First-principles data

MgHfN$_{2}$ [#166] was studied in DFT-PBEsol, where its atomic volume equals 11.1 Å^3/atom.

ScNbW4 [F-43m] was studied in PET-OMAD-S (machine-learned potential), where its atomic volume equals 17.5 Å^3/atom.

Zr$_{3}$VP$_{4}$ [#156] was studied in DFT-PBEsol, where its atomic volume equals 16.9 Å^3/atom.

BaTl$_{2}$Te$_{4}$ [#66] was studied in DFT-r2SCAN, where its atomic volume equals 39.7 Å^3/atom.

Within DFT (LDA), Cu$_{2}$TeI$_{6}$ [#148] is found to have an atomic volume of 32.3 Å^3/atom.

Within GFN1-xTB (tight binding), fcc iridium (+1.6% biaxial strain in the (111) plane) is found to have an atomic volume of 15.6 Å^3/atom. As measured, unstrained Ir (Fm-3m) has a volume of 14.15 Å³/atom (diffraction).

Within PET-OMAD-S (machine-learned potential), Zr$_{3}$Pd$_{4}$Sb$_{4}$ [#121] is found to have an atomic volume of 22.4 Å^3/atom.

Al5Bi2As2Sb [R3m] was studied in PET-OMAD-S (machine-learned potential), where its atomic volume equals 27.5 Å^3/atom.

HfW$_{2}$C$_{3}$ [#164] was studied in AM05, where its atomic volume equals 10.7 Å^3/atom.

CaAgCuSi$_{2}$ [#119] (at 1.5 GPa) was studied in PET-MAD-S 1.6 (machine-learned potential), where its atomic volume equals 17.3 Å^3/atom.

La3Zn [P4/mmm] was studied in PET-OMat-S (machine-learned potential), where its atomic volume equals 31.7 Å^3/atom.

Within MACE-MPA-0 (machine-learned potential), TaRhNiCu [#119] is found to have an atomic volume of 13.7 Å^3/atom.

Cd$_{2}$HgSTe$_{2}$ [#119] was studied in PET-OMAD-S+D3(BJ) (machine-learned potential), where its atomic volume equals 29.8 Å^3/atom.

GaAl$_{2}$As$_{3}$ [#119] (at 1 GPa) was studied in GFN1-xTB (tight binding), where its atomic volume equals 22.1 Å^3/atom.

Within DFT-r2SCAN, InAlPAs [#160] (at 3 GPa) is found to have an atomic volume of 23.3 Å^3/atom.

Within DFT-PBEsol, V$_{2}$GaN [#166] is found to have an atomic volume of 11.5 Å^3/atom.